r²SCAN run on TbAu₂Si₂ (I4/mmm) finished: calculated density = 11.02 g/cm^3, energy above the lowest-energy combination of other phases = 2 meV atom⁻¹, DOS at the Fermi level = 0.23 per eV per atom
r²SCAN run on LaCo₃Ge₂ (P6/mmm) finished: calculated density = 8.40 g/cm^3, energy above the lowest-energy combination of other phases = 159 meV atom⁻¹, E_coh = 4.60 eV/atom, DOS at the Fermi level = 0.35 per eV per atom
r²SCAN run on LiNi₃O₆ (R3) finished: formation energy = -1.15 eV/atom
r²SCAN run on ThMnAsN (P4/nmm) finished: calculated density = 8.20 g/cm^3, energy above the lowest-energy combination of other phases = -167 meV atom⁻¹, E_coh = 5.64 eV/atom
GGA-PBE run on Gd2Os2Al (Cmmm) finished: largest atom-resolved magnetic moment = 7.01 μB, saturation magnetic polarisation J_s = 0.00 T, abs((N_↑ − N_↓)/(N_↑ + N_↓)) at E_F = 0.0 %, magnetic energy difference ΔE = E_other − E_FM (lowest-energy other order) = -7 meV per magnetic atom
r2SCAN+rVV10 run on YAgSn₂Se₄ (Cmmm) finished: calculated density = 6.15 g/cm^3, E_coh = 4.06 eV/atom, DOS at the Fermi level = 0.002 per eV per atom
scattering in proportion to the density of states in r2SCAN with spin-orbit coupling run on lead bismuth oxyiodide (PbBiO₂I) (P4/mmm), temperature: 300, doping: 20 finished: n-type Seebeck coefficient S (n = 10²⁰ cm⁻³, T = 300 K, scattering rate ∝ DOS) = -33 μV K⁻¹, thermopower at p = 10²⁰ cm⁻³ and T = 300 K with a scattering rate proportional to the density of states = 175 μV K⁻¹
r²SCAN run on sodium sulphide (Na₂S) (P4/nmm) finished: mean atomic volume = 21.7 Å³/atom [measured: Na2S (Fm-3m): volume 23.39 Å³/atom (diffraction)]